{"formula": "hexagonal SnZnSe2", "sg": "P6_3mc, no. 186", "xc": "r2SCAN+rVV10", "length of lattice vector a [Å]": 3.966, "cell parameter along the c axis [Å]": 16.08, "calculated density [g/cm3]": 5.187, "⟨dNN⟩ [Å]": 2.546}
{"formula": "chalcostibite CuSbS2", "measured": "a = 6.018, b = 3.796, c = 14.495 Å (diffraction, on the paper's own axes), density 4.95 g/cm³ (chalcostibite, natural mineral)", "xc": "r2SCAN", "length of lattice vector a [Å]": 6.083, "lattice constant b [Å]": 3.792, "cell parameter along the c axis [Å]": 14.56, "calculated density [g/cm3]": 4.933, "⟨dNN⟩ [Å]": 2.328, "shortest Cu–neighbor distance in the first coordination shell [Å]": 2.283}
{"formula": "tetragonal ordered ZnSn0.5Ge0.5As2", "sg": "I-4, no. 82", "xc": "r2SCAN", "length of lattice vector a [Å]": 5.768, "cell parameter along the c axis [Å]": 11.49, "calculated density [g/cm3]": 5.400, "⟨dNN⟩ [Å]": 2.472}
{"formula": "rhombohedral CdSe", "sg": "R3m, no. 160", "measured": "CdSe (cadmoselite, wurtzite type, P63mc): density 5.66 g/cm³ (X-ray density)", "xc": "HSE06", "length of lattice vector a [Å]": 4.347, "cell parameter along the c axis [Å]": 53.17, "calculated density [g/cm3]": 5.479, "⟨dNN⟩ [Å]": 2.660, "shortest Se–neighbor distance in the first coordination shell [Å]": 2.659, "first-shell Se bond distance (max.) [Å]": 2.665}
{"formula": "Sr2RuZnO6", "sg": "I4/m", "xc": "r2SCAN", "length of lattice vector a [Å]": 5.521, "cell parameter along the c axis [Å]": 8.013, "calculated density [g/cm3]": 5.951, "⟨dNN⟩ [Å]": 2.062}
{"formula": "rhombohedral NiSnF6", "sg": "R-3, no. 148", "case": "-2% uniaxial strain along [0001]", "measured": "unstrained NiSnF6 (R-3): a = 5.152, c = 13.763 Å (diffraction)", "xc": "HSE06", "length of lattice vector a [Å]": 5.359, "cell parameter along the c axis [Å]": 13.50, "calculated density [g/cm3]": 4.323, "⟨dNN⟩ [Å]": 1.972, "shortest Sn–neighbor distance in the first coordination shell [Å]": 1.968, "first-shell Sn bond distance (max.) [Å]": 1.968}
{"formula": "Cd2SSe", "sg": "R3m", "case": "+1.5% biaxial strain in the (0001) plane", "xc": "r2SCAN", "length of lattice vector a [Å]": 4.311, "cell parameter along the c axis [Å]": 20.57, "calculated density [g/cm3]": 5.054, "⟨dNN⟩ [Å]": 2.587, "shortest S–neighbor distance in the first coordination shell [Å]": 2.553, "first-shell S bond distance (max.) [Å]": 2.595}
{"formula": "trigonal Mg5ZnO6", "sg": "P-3m1, no. 164", "xc": "r2SCAN", "length of lattice vector a [Å]": 2.982, "cell parameter along the c axis [Å]": 14.59, "calculated density [g/cm3]": 4.180, "⟨dNN⟩ [Å]": 2.103}
{"formula": "TaNb5As2P4", "sg": "Imm2", "case": "-3% biaxial strain in the (001) plane", "xc": "r2SCAN", "length of lattice vector a [Å]": 3.272, "lattice constant b [Å]": 3.274, "cell parameter along the c axis [Å]": 35.82, "calculated density [g/cm3]": 7.957, "⟨dNN⟩ [Å]": 2.525, "shortest Nb–neighbor distance in the first coordination shell [Å]": 2.514}
{"formula": "rhombohedral Mg2Cd4ZnSe7", "sg": "R3m, no. 160", "xc": "r2SCAN", "length of lattice vector a [Å]": 4.249, "cell parameter along the c axis [Å]": 73.08, "calculated density [g/cm3]": 4.868, "⟨dNN⟩ [Å]": 2.577}
{"formula": "monoclinic KAsF4", "sg": "C2, no. 5", "xc": "PBEsol", "remark": "doubtful", "length of lattice vector a [Å]": 7.777, "⟨dNN⟩ [Å]": 1.994}
{"formula": "HfGe2", "sg": "Cmcm", "case": "+2% uniaxial strain along [001]", "measured": "HfGe2 (Cmcm): a = 3.793 Å (polycrystal, powder X-ray diffraction, on the paper's own axes)", "xc": "r2SCAN", "length of lattice vector a [Å]": 3.765, "lattice constant b [Å]": 14.94, "cell parameter along the c axis [Å]": 3.828, "calculated density [g/cm3]": 9.989, "⟨dNN⟩ [Å]": 2.689, "shortest Ge–neighbor distance in the first coordination shell [Å]": 2.608}
{"formula": "chalcopyrite AgGaSe2", "measured": "a = 5.985, c = 10.9 Å (chalcopyrite, 298 K), density 5.84 g/cm³ (chalcopyrite, X-ray)", "xc": "r2SCAN", "length of lattice vector a [Å]": 6.015, "cell parameter along the c axis [Å]": 11.00, "calculated density [g/cm3]": 5.600, "⟨dNN⟩ [Å]": 2.480, "Ag–neighbour distance averaged over the 4 closest atoms [Å]": 2.652}
{"formula": "3R-MoS2", "sg": "R3m, no. 160", "case": "-0.8% biaxial strain in the (0001) plane", "measured": "unstrained MoS2 (3R, R3m): a = 3.163, c = 18.37 Å (single crystal), density 5.0098 g/cm³ (single crystal)", "xc": "rev-vdW-DF2", "length of lattice vector a [Å]": 3.148, "cell parameter along the c axis [Å]": 18.54, "calculated density [g/cm3]": 5.011, "⟨dNN⟩ [Å]": 2.407, "shortest S–neighbor distance in the first coordination shell [Å]": 2.406, "first-shell S bond distance (max.) [Å]": 2.407}
{"formula": "Ge2Si", "sg": "P-3m1", "case": "-1.5% biaxial strain in the (0001) plane", "xc": "r2SCAN", "length of lattice vector a [Å]": 3.894, "cell parameter along the c axis [Å]": 9.730, "calculated density [g/cm3]": 4.506, "⟨dNN⟩ [Å]": 2.394, "shortest Ge–neighbor distance in the first coordination shell [Å]": 2.401, "first-shell Ge bond distance (max.) [Å]": 2.443}
{"formula": "monoclinic BaAg2SiS2Te2", "sg": "C2, no. 5", "xc": "HSE06", "length of lattice vector a [Å]": 9.896, "lattice constant b [Å]": 8.392, "cell parameter along the c axis [Å]": 7.161, "calculated density [g/cm3]": 5.179, "⟨dNN⟩ [Å]": 2.498, "conventional unit cell angle β [deg]": 130.9}